Computed values

Q: What does DFT (LDA) give for cesium silver copper oxide (Cs2AgCuO4) (space group Amm2) (remark: doubtful)?
A: The average electron effective mass is 2.70 m_e.

Q: What does DFT-r2SCAN give for YScIn2N4 (space group I-4m2)?
A: The average electron effective mass is 0.21 m_e.

Task: estimate the DFT-PBEsol result for CsRbI2Cl12 (space group R-3m) (remark: doubtful).
Answer: average electron effective mass 0.61 m_e

Q: What does MS0 give for magnesium copper indium telluride (MgCuInTe3) (space group Cm)?
A: The average electron effective mass is 0.11 m_e.

Task: estimate the TASK result for SrTeF6 (space group C2/m) (remark: doubtful).
Answer: average electron effective mass 1.65 m_e

Q: What does DFT-r2SCAN give for barium hafnium sulfide (BaHfS3) (space group R-3c)?
A: The average electron effective mass is 0.33 m_e.

Q: What does DFT-HSE06 give for RbSnCl3 (space group Amm2)?
A: The average electron effective mass is 0.42 m_e.

Task: estimate the DFT-PBEsol result for Rb2Na2Cd2TeSe3 (space group Pm).
Answer: average electron effective mass 0.19 m_e

Task: estimate the DFT-r2SCAN result for InGa3AlSb5 (space group Cm).
Answer: average electron effective mass 0.03 m_e

Task: estimate the r²SCAN+D3(BJ) result for WMoSTeSe2 (space group Cm).
Answer: average electron effective mass 0.62 m_e

Q: What does DFT-PBEsol give for Sn6B3O9BrCl2 (space group R3) (remark: doubtful)?
A: The average electron effective mass is 0.82 m_e.

Q: What does OFR2 give for In4AlPAs4 (space group I-4m2)?
A: The average electron effective mass is 0.03 m_e.

Q: What does DFT-r2SCAN give for sodium lithium nitride (NaLi3N12) (space group C2/m)?
A: The average electron effective mass is 1.25 m_e.

Task: estimate the rev-vdW-DF2 result for SiGeS4 (space group I41/a).
Answer: average electron effective mass 0.34 m_e

Q: What does DFT-r2SCAN give for Be4Si3GeP2Sb2As4 (space group P1) (remark: doubtful: the gap is so narrow that the bands may be inverted)?
A: The average electron effective mass is 0.14 m_e.

Task: estimate the rSCAN result for TlNO2 (space group P3121).
Answer: average electron effective mass 1.05 m_e

Q: What does DFT-PBEsol give for hafnium molybdenum oxide (HfMoO5) (space group C2/c) (remark: doubtful: it relaxed to a cell whose proportions differ from the given one's by over 8%)?
A: The average electron effective mass is 1.03 m_e.

Q: What does HSE06+D3(BJ) give for PoBiBr (space group P3m1)?
A: The average electron effective mass is 0.13 m_e.

Task: estimate the DFT-r2SCAN result for RbNa2Au3Bi2 intermetallic (space group R-3m).
Answer: average electron effective mass 0.09 m_e

Q: What does DFT-PBEsol give for ilmenite-type MgGeO3 (space group R-3)?
A: The average electron effective mass is 0.33 m_e.

Q: What does DFT-HSE06 give for titanite-type CaAlSiO4F?
A: The average electron effective mass is 0.47 m_e.

Q: What does DFT-r2SCAN give for zirconium titanium nickel germanide (ZrTi3Ni4Ge4) (space group P-43m)?
A: The average electron effective mass is 0.88 m_e.

Q: What does DFT-r2SCAN give for K2Al2As2O (space group P-1)?
A: The average electron effective mass is 0.33 m_e.

Task: estimate the DFT-PBEsol result for barium arsenide (BaAs) (space group P-62m) (remark: doubtful: the gap is so narrow that the bands may be inverted).
Answer: average electron effective mass 0.25 m_e

Task: estimate the DFT-r2SCAN result for BaEu3H4Cl4 (space group I4mm).
Answer: average electron effective mass 0.60 m_e

Task: estimate the DFT-PBEsol result for indium gallium aluminum sulfide (In2GaAlS6) (space group C2/c).
Answer: average electron effective mass 0.28 m_e

Q: What does HSE06+D3 give for a sheet of TiS3 (space group Cmcm) (1 layer)?
A: The average electron effective mass is 0.54 m_e.

When Cd2SnO4 (alloy, Fd-3m) is measured, the electron mass is 0.35 m_e (film, Drude fit of reflectance and transmittance).
Q: What does DFT-r2SCAN give for cadmium tin oxide (Cd2SnO4) (space group C2/m)?
A: The average electron effective mass is 0.20 m_e.

Task: estimate the r²SCAN+D3(BJ) result for HfSi2C3 (space group Imm2).
Answer: average electron effective mass 0.32 m_e

Task: estimate the DFT-r2SCAN result for CsRbAu2 intermetallic (space group Amm2) (remark: doubtful).
Answer: average electron effective mass 0.25 m_e

Task: estimate the DFT-r2SCAN result for CuI2Br (space group P21/m).
Answer: average electron effective mass 1.73 m_e

Task: estimate the SCAN result for indium tin iodide (InSnI3) (space group R-3).
Answer: average electron effective mass 0.56 m_e